{"compound": "AsB4Mo10P", "space_group": "I422", "system": "under uniaxial strain of +2% in the [100] direction", "method": "r²SCAN", "volume per atom [Å³/atom]": 13}
{"compound": "Br2CuFeI2", "space_group": "P1", "method": "r²SCAN", "volume per atom [Å³/atom]": 34}
{"compound": "BaBrPSr", "space_group": "R3m", "method": "GGA-PBEsol", "volume per atom [Å³/atom]": 33}
{"compound": "PdV2", "space_group": "Cmcm", "method": "PET-OMAD-S (machine-learned potential)", "volume per atom [Å³/atom]": 13}
{"compound": "Au3BiSe4", "space_group": "I-42m", "method": "r²SCAN", "volume per atom [Å³/atom]": 28}
{"compound": "Ba2GePbS8Sr2", "space_group": "Pm", "method": "HSE", "volume per atom [Å³/atom]": 28}
{"compound": "Co4Fe3Si", "space_group": "P4/mmm", "method": "MACE-MPA-0 (machine-learned potential)", "volume per atom [Å³/atom]": 11}
{"compound": "BaBr4H2Sr", "space_group": "Pm", "method": "GGA-PBEsol", "volume per atom [Å³/atom]": 27}
{"compound": "Pt4Cu3Al", "space_group": "I4/mmm", "system": "+2% biaxial strain in the (001) plane", "method": "GGA-PBEsol", "volume per atom [Å³/atom]": 14}
{"compound": "CdTiO3", "space_group": "I4/mcm", "method": "HSE", "volume per atom [Å³/atom]": 11, "experimental value": "CdTiO3 (Pna21): volume = 11.03 Å³/atom (diffraction)"}
{"compound": "As2Ga3InN2", "space_group": "R3m", "system": "at a pressure of 8 GPa", "method": "GGA-PBEsol", "remark": "doubtful: the cell's symmetry or starting geometry may have kept it from a lower structure", "volume per atom [Å³/atom]": 16}
{"compound": "Zr2S", "space_group": "P63/mmc", "system": "at 2.5 GPa", "method": "PET-MAD-S 1.6 (machine-learned potential)", "volume per atom [Å³/atom]": 20}